Calculated properties

Compound, Symmetry, Case, Functional, Remark, Result, experiment
BaInPtZn, R3m, "(11-20) face, 4.5 Å thick film", MACE-MPA-0 (machine-learned potential), -, γ_surf 0.56 J m⁻², -
ordered Ga0.5Al0.5As, P-3m1, "(11-20) face, 5.6 Å thick film", r2SCAN+rVV10+SOC, doubtful: it includes the strain energy of another functional's geometry, γ_surf 0.77 J m⁻², -
Fe2MnNi3Pd3, R32, -, DFT (LDA), -, N(E) within ~0.4 eV of E_F 0.886 states/eV per atom; degree of spin polarisation around E_F -36.45 %; largest atomic spin magnetic moment 3.474 μB, -
1T-hafnium disulphide, -, "S-site Ge (GeS), doped with 5.56% germanium", r2SCAN+D3(BJ)+SOC, "doubtful: the moment doesn't fit the electron count, so bands are partly filled on this k-mesh", M_tot per cell 1.886 μB; largest atomic spin magnetic moment 0.521 μB; largest orbital moment magnitude on any atom 0.005 μB, -
CuRh5, C2/m, -, DFT-PBEsol, -, lowest ω_opt(Γ) (< 0 if imaginary) 138.6 cm-1, -
orthorhombic magnesium silicon nitride, Pna21, -, r2SCAN-L, -, computed largest energy gap near the Fermi level 4.484 eV; computed E_gap (HOMO-LUMO) 4.484 eV, "band gap 5.6 eV (wurtzite-type superstructure, orthorhombic, powder, X-ray absorption and emission spectroscopy)"
Ga3Ta5, -, "(100)-cut slab, approx. thickness 10 Å, Ge instead of the outermost Ga", DFT-HSE06, -, vacuum work function 4.42 eV, -
Ge2PdSr2, C2/m, "neutral vacant Ge site (VGe) (9-fold site), periodic cell with 30 atoms", DFT-HSE06, -, N(E) within ~0.4 eV of E_F 0.418 states/eV per atom, -